Y$_{8}$Ge$_{3}$AsTe$_{4}$ [R$\bar{3}$m] by r2SCAN+rVV10 => V/N 27.2 Å3/atom
Rb3CdNp2O9 [P3m1] by r2SCAN+U => V/N 15.8 Å3/atom
Ca$_{3}$SF$_{3}$ [R$\bar{3}$] by DFT (r2SCAN) => V/N 18.2 Å3/atom
Mg$_{4}$MnSe$_{5}$ [I$\bar{4}$] by r2SCAN+rVV10 => V/N 25.8 Å3/atom
Sr$_{2}$RhAg$_{2}$ [C2/m] by DFT (r2SCAN) => V/N 26.3 Å3/atom
Au2Zn3Al [Cmcm] by DFT (r2SCAN) => V/N 17.8 Å3/atom
Mn$_{2}$ZrGe$_{4}$O$_{12}$ [P4/nbm] by r2SCAN+U => V/N 12.0 Å3/atom
C$_{14}$H$_{14}$CdN$_{4}$O$_{4}$ [Iba2] by r2SCAN+rVV10 => V/N 9.6 Å3/atom
Fe2CoPt6 [Fmmm] by DFT (r2SCAN) => V/N 14.3 Å3/atom
Ba2Ga4SnGe3 [P-4m2] by DFT (r2SCAN) => V/N 24.1 Å3/atom
Ce$_{2}$AuS$_{4}$ [C2/m] by r2SCAN+rVV10 => V/N 25.3 Å3/atom
Hf$_{4}$N$_{3}$ [I4/mmm] by DFT (r2SCAN) => V/N 13.2 Å3/atom
C$_{4}$H$_{5}$NO$_{3}$ [P2$_{1}$2$_{1}$2$_{1}$] by r2SCAN+rVV10 => V/N 8.8 Å3/atom [lab value: volume = 9.41 Å³/atom (133 K, diffraction)]
Co$_{3}$Rh$_{2}$ [C2/m] by DFT (r2SCAN) => V/N 12.4 Å3/atom
Cd2FeGeO4 [P1] by r2SCAN+U => V/N 13.7 Å3/atom
MoIrZn [P4mm] by DFT (r2SCAN) => V/N 14.4 Å3/atom
V$_{2}$FeRu$_{3}$ [P4/mmm] by DFT (r2SCAN) => V/N 13.3 Å3/atom
Y$_{6}$MgRu$_{5}$ [Immm] by DFT (r2SCAN) => V/N 20.4 Å3/atom
Sc$_{2}$SI$_{2}$ [R$\bar{3}$m] by r2SCAN+rVV10 => V/N 26.1 Å3/atom
La$_{2}$MgRhO$_{6}$ [P$\bar{1}$] by DFT (r2SCAN) => V/N 12.2 Å3/atom [lab value: La2MgRhO6 (P21/c): volume = 12.37 Å³/atom (diffraction)]
NaLiCuH$_{3}$ [P2$_{1}$/m] by DFT (r2SCAN) => V/N 11.4 Å3/atom
SrSn [Cmcm] by DFT (r2SCAN) => V/N 34.9 Å3/atom [lab value: volume = 33.92 Å³/atom (diffraction)]
Eu$_{2}$AmMoO$_{6}$ [P$\bar{1}$] by r2SCAN+U => V/N 14.2 Å3/atom
SmPdZn [P$\bar{6}$2m] by DFT (r2SCAN) => V/N 20.2 Å3/atom